Calculated properties

Compound & Symmetry & System & Functional & Remark & Result & expt. \\
\hline
PbZnO$_{2}$ & #99 & uniaxial strain ε = -3% along [100] & GLLB-SC & - & theoretical E$_{g}$ 3.3 eV & - \\
HfSSe & P3m1 & +3% biaxial strain in the (0001) plane, other dimensions held & rev-vdW-DF2 & - & theoretical E$_{g}$ 1.0 eV & - \\
Li2CuAlN2 & Pmn21 & - & revPBE & - & V/N 10 Å³/atom & - \\
Ti$_{8}$C$_{5}$ & #166 & -2.25% (0001) biaxial strain & PBE & - & lattice strain Δd/d$_{0}$ of the (0001) planes 1.216 % & - \\
Ga4TeSeS2 & Fmm2 & - & MACE-MPA-0 (machine-learned potential) & - & V/N 25 Å³/atom & - \\
Hf$_{4}$N$_{3}$ & #139 & +0.5% (001) biaxial strain & SevenNet-l3i5 (machine-learned potential) & - & V/N 13 Å³/atom & - \\
Ti3NbO8 & P2/m & - & r2SCAN & - & V/N 11 Å³/atom & - \\
NiCoZnO$_{4}$ & #74 & - & r2SCAN & - & net spin moment 0.1 μ_B/atom & - \\
Sn$_{4}$S$_{4}$Se$_{3}$Te & #156 & uniaxial strain ε = -1% along [11-20] & PBE+D3(BJ) & - & density of states within about 0.4 eV of the Fermi energy 0.162 states/eV per atom; E$_{strain}$ 0.705 meV per atom; σ (uniaxial, tension positive) -0.846 GPa & - \\
HfZrW2Mo2 & Imm2 & - & PET-OMAD-S (machine-learned potential) & - & B$_{0}$ 197 GPa & - \\
Cd$_{4}$S$_{3}$Se & #156 & - & HSE06@PBE & - & theoretical E$_{g}$ 1.6 eV & - \\
sulphur & #152 & - & PBE & - & crystal density 1.565 g/cm3; nearest-neighbor distance averaged over all atoms 2.071 Å; cell parameter a 5.172 Å; c-axis lattice parameter 4.406 Å; average nearest-neighbor distance at the 2-coordinate S site 2.071 Å & S (octahedral (orthorhombic), Fddd): density = 2.07 g/cm³ (273 K) \\
PtCa & #198 & - & PBEsol & - & lowest zone-center optical phonon frequency (negative if imaginary) -28.19 cm-1 & - \\
marcasite iron disulphide & #58 & - & r2SCAN & - & effective mass of electrons 1.55 m_e & - \\
MgTiO3 & R3m & - & PBEsol & - & directionally averaged hole effective mass (harmonic mean) 1.458 m_e & - \\
boron antimonide & #186 & - & PBE & - & V/N 18 Å³/atom & - \\
Ti$_{2}$CO$_{2}$ & #119 & uniaxial strain ε = +2% along [100] & PET-MAD-S 1.6 (machine-learned potential) & - & V/N 13 Å³/atom & - \\
SbGaAs2 & P-4m2 & - & PET-MAD-S 1.6 (machine-learned potential) & without LO-TO splitting & highest Γ-point phonon frequency 212 cm-1 & - \\
PtSnS$_{2}$Se$_{2}$ & - & sheet, +2.4% in-plane biaxial strain & rVV10 & doubtful & electron affinity χ 5.2 eV & - \\
Co$_{3}$IrGeSi$_{3}$ & #146 & - & PBEsol & - & cell parameter a 6.379 Å; c-axis lattice parameter 7.915 Å; crystal density 9.394 g/cm3; nearest-neighbor distance averaged over all atoms 2.344 Å; shortest center-to-vertex distance in the Si coordination polyhedron 2.332 Å; maximum first-shell bond length around silicon 2.931 Å & - \\
ilmenite (FeTiO$_{3}$) & - & +1.2% (0001) biaxial strain & LDA & - & V/N 10 Å³/atom & unstrained FeTiO3 (R-3): volume = 10.53 Å³/atom (diffraction) \\
ZnCoTe$_{2}$ & #115 & - & HSE06 & - & theoretical E$_{g}$ 2.1 eV & - \\
wurtzite cadmium telluride & #186 & initialized in the wurtzite phase & r2SCAN+D3(BJ) & - & V/N 34 Å³/atom & CdTe (F-43m): volume = 34.01 Å³/atom (diffraction) \\
MoHfCaO$_{6}$ & #149 & - & PBEsol & - & ΔE$_{f}$ -2.9 eV/atom & - \\
AuAlO2 & P3m1 & - & LAK & doubtful & density of states within about 0.2 eV of the Fermi energy 0.444 states/eV per atom & - \\
Sn2Ge2SSe3 & Pm & at 2 GPa & PBEsol0 & - & theoretical E$_{g}$^dir 1.899 eV & - \\
α-cristobalite silicon dioxide & - & uniaxial strain ε = -1% along [110] & SCAN & - & theoretical E$_{g}$^dir 6.003 eV & unstrained SiO2 (P42/mnm): optical gap = 8.75 eV (single crystal, 290 K, optical absorption threshold) \\
InSc$_{2}$YN$_{4}$ & #119 & - & SevenNet-l3i5 (machine-learned potential) & - & c$_{44}$ 105.9 GPa; Voigt-Reuss-Hill Poisson ratio ν$_{VRH}$ 0.255; speed of sound (longitudinal, polycrystalline) 7.375 km/s; transverse acoustic velocity v$_{T}$ in polycrystalline form 4.230 km/s; elastic Debye temperature θ$_{D}$ 597.9 K & - \\
SnZrBa$_{2}$O$_{6}$ & #123 & - & PBEsol & - & theoretical E$_{g}$^dir 3.109 eV & BaZr0.5Sn0.5O3 (alloy, Pm-3m): band gap = 4.2 eV (UV-vis diffuse reflectance at room temperature) \\
fluorite-type cobalt disilicide & #225 & - & SCAN & - & V/N 12 Å³/atom & volume = 12.87 Å³/atom (diffraction) \\
PtIrSi$_{2}$ & #11 & +0.5% (010) biaxial strain & PBE & - & density of states within about 0.2 eV of the Fermi energy 0.132 states/eV per atom & - \\
calcium metavanadate & #12 & - & PBE & - & V/N 16 Å³/atom & - \\